Computed values

monoclinic intermetallic MnAu6Cd2 (space group C2/m) by DFT (r2SCAN) (remark: not the ground state) → mean density of states in a window of roughly ±0.4 eV centred on E_F 0.265 states/eV per atom, near-E_F spin polarization -2.28 %, largest single-site spin moment (m_max) 4.205 μ_B
hexagonal palladium carbide (Pd3C) (space group P6322) by TM → mean density of states in a window of roughly ±0.4 eV centred on E_F 0.429 states/eV per atom
Nb6Ni7 (space group R-3m) by DFT (PBEsol) → E_form -0.25 eV atom⁻¹
monoclinic lithium triniobate (space group P21/c) by vdW-DF-cx → calculated band gap 3.00 eV; vs measured: band gap = 3.71 eV (powder, diffuse reflectance)
monoclinic intermetallic Ag4CuIn (space group Cm), neutral indium vacancy defect (v_In) (12-fold site), supercell of 36 atoms by DFT (PBEsol) → mean density of states in a window of roughly ±0.4 eV centred on E_F 0.289 states/eV per atom
monoclinic Pb4Cd3Te2SSe4 (space group Cm) by MS-B86bl (remark: doubtful: it includes the strain energy of another functional's geometry) → E_form -0.38 eV atom⁻¹
tetragonal intermetallic Fe11Co5 (space group P4/mmm), neutral iron vacancy defect (v_Fe) (site 1 of 4), 32-atom supercell, Fe-rich conditions by SevenNet-l3i5 (machine-learned potential) → formation enthalpy 1.91 eV
rocksalt silver(I) bromide(110) surface, t_film = 14.0 Å by HSE06@PBE → calculated band gap 2.03 eV; vs measured: bulk AgBr (Fm-3m): band gap = 2.68 eV
triclinic sodium copper zirconium fluoride (NaCuZr2F11) (space group P-1), neutral argon at an interstitial site (Ar_i), vs. pure elements, 30 atoms/cell by r2SCAN+rVV10 (remark: doubtful: it includes the strain energy of another functional's geometry) → formation enthalpy 1.35 eV
hexagonal titanium palladium germanide (TiPdGe) (space group P63mc), (11-20) facet, t_film = 8.4 Å by WC (remark: doubtful: it includes the strain energy of another functional's geometry) → γ_surf 1.95 J/m2
monoclinic Sb2SeTe2 (space group P21/m), 2D slab, layer number N = 1 by DFT (LDA) → CBM depth below vacuum 4.61 eV
orthorhombic trinickel aluminide (space group Pmmn) by DFT (LDA) → mean density of states in a window of roughly ±0.2 eV centred on E_F 1.212 states/eV per atom
monoclinic ordered GeS0.5Te0.5(010) surface (space group P21/m), t_film = 10.0 Å by DFT (r2SCAN) → calculated direct gap E_g,dir 1.009 eV
Ba2AgSi (space group R3m), (11-20) surface, 6.8 Å film by HSEsol → calculated band gap 0.00 eV
tetragonal strontium magnesium indium germanide (SrMg2InGe) (space group I4mm), (100) facet, t_film = 6.8 Å by DFT (LDA) (remark: doubtful: it includes the strain energy of another functional's geometry) → γ_surf 1.03 J/m2
germanium monotelluride, thin (100)-oriented layer, thickness ~12 Å, Pb replacing the outermost Ge atoms by DFT (PBEsol) → mean NN distance 2.986 Å, thickness t measured between outermost atomic centres 9.473 Å, substituent–host nearest-neighbor distance in the film 2.987 Å